DFT results

Experimentally, NdOBr (P4/nmm) has a = 4.024 Å (powder X-ray diffraction). PBEsol gives tetragonal NdOBr (neodymium oxybromide) in No. 129 (remark: not the ground state) a lattice constant a of 3.976 Å, a lattice constant c of 7.415 Å, a density of 6.804 g/cm³ and a mean distance to the nearest neighbour of 2.594 Å.
PBEsol gives trigonal Si3CSn2 in No. 156 (external pressure of 4 GPa) a lattice constant a of 3.728 Å, a lattice constant c of 9.778 Å, a density of 4.707 g/cm³, a mean distance to the nearest neighbour of 2.227 Å, a shortest distance from Si to its first shell of neighbours of 1.871 Å and a longest distance from Si to its first shell of neighbours of 2.505 Å.